Computed values

CdCaAsCl in P-6m2, no. 187
functional: PBE+D4
volume: 29 Å³/atom

InGa3N4 in Cm
functional: PET-MAD-S 1.6+D3(BJ) (machine-learned potential)
volume: 12 Å³/atom

TaNb2CN2 in Imm2, no. 44
functional: r2SCAN
volume: 11 Å³/atom

Li3AgMg2C4O12 in P1, no. 1
functional: SevenNet-l3i5 (machine-learned potential)
volume: 11 Å³/atom

MgCuO2 in I41/amd
functional: LDA
volume: 9 Å³/atom

Cd4Zn4S6TeSe in Fmm2, no. 42
functional: Stillinger-Weber (force field)
volume: 24 Å³/atom

MgZnSe2 in P4/mmm
functional: PBE
volume: 20 Å³/atom

ordered ZnTe0.75Se0.25 in P-43m, no. 215
functional: PBEsol+D3(BJ)
volume: 26 Å³/atom

tin dioxide (SnO2) in P4_2/nmc, no. 137
functional: SevenNet-0 (machine-learned potential)
volume: 12 Å³/atom
lab value: SnO2 (P42/mnm): volume = 11.92 Å³/atom (diffraction)

MgZn3O4 in Cm
functional: SevenNet-0 (machine-learned potential)
volume: 12 Å³/atom

BaCaZr2O6 in Imm2
functional: MACE-MPA-0 (machine-learned potential)
volume: 14 Å³/atom

Y2Bi3SbO8Br2 in I4mm, no. 107
functional: PBEsol
volume: 17 Å³/atom

ordered ZnS0.5Te0.5 in P3m1, no. 156
functional: Stillinger-Weber (force field)
volume: 24 Å³/atom

Bi2Te3-type indium(III) telluride in R-3m, no. 166
functional: PBE+D3(BJ)
volume: 30 Å³/atom
lab value: In2Te3 (F-43m): volume = 35.18 Å³/atom (diffraction)

ordered Mg0.75Cd0.25O in Pm, no. 6
functional: PW91
volume: 13 Å³/atom

AlGa3Sb4 in P-43m
functional: PET-OMAD-S+D3(BJ) (machine-learned potential)
volume: 28 Å³/atom

TaMoS4 in Cm, no. 8
functional: PBE+D3(BJ)
volume: 18 Å³/atom

Sn2Si3C2Ge3 in R3m
functional: SevenNet-l3i5 (machine-learned potential)
remark: doubtful: it relaxed to a cell whose proportions differ from the given one's by over 8%
volume: 19 Å³/atom

Sc2AlGaO6 in R3, no. 146
functional: PBE
volume: 11 Å³/atom

Sr2F3Cl in R3m
functional: PBE
volume: 21 Å³/atom

Cu3Ir in Pm-3m, no. 221
functional: PBEsol
volume: 12 Å³/atom

tetragonal barium titanate in P4mm, no. 99
functional: PBE
volume: 13 Å³/atom
lab value: volume = 12.86 Å³/atom (diffraction)

B2 cobalt aluminide
functional: LDA
volume: 11 Å³/atom

tetragonal silver indium selenide
functional: LDA
volume: 27 Å³/atom
lab value: volume = 27.27 Å³/atom (diffraction)